Computed values

C15 ZrCr2 (Fd-3m) by DFT-HSE06 => V/N 14.7 Å3/atom; vs measured: volume 15.65 Å³/atom (diffraction)
MgHfCu₄Zn₂ (P4/mmm) by r2SCAN+SOC => V/N 14.0 Å3/atom
CdGa₄Sb₄Te (R3m) by optB88-vdW => V/N 31.7 Å3/atom
MgCu₂S₂ (R3̄m) by DFT-HSE06 => V/N 16.0 Å3/atom
L12 Pt3Cu (Pm-3m) by DFT-PBEsol => V/N 14.2 Å3/atom
FeNi₂Te₃ (R3̄c) by DFT-r2SCAN => V/N 19.1 Å3/atom
W4V2CN (P-3m1) by MACE-MPA-0 (machine-learned potential) => V/N 13.3 Å3/atom
YNi₂Zn₃ (P6/mmm) by DFT-HSE06 => V/N 15.4 Å3/atom
CdGeN₂ (I4̄2d), biaxially strained by -0.8% in the (001) plane by DFT-PBEsol => V/N 13.0 Å3/atom
rutile SnO₂, +1.6% uniaxial deformation along [110] by LAK => V/N 12.4 Å3/atom; vs measured: unstrained SnO2 (P42/mnm): volume 11.91 Å³/atom (diffraction)
CoAuCu (P3m1), biaxially strained by +1% in the (112̄0) plane by HISS => V/N 14.8 Å3/atom
VTa₂NbC₄ (Cmmm) by DFT-PBEsol => V/N 10.5 Å3/atom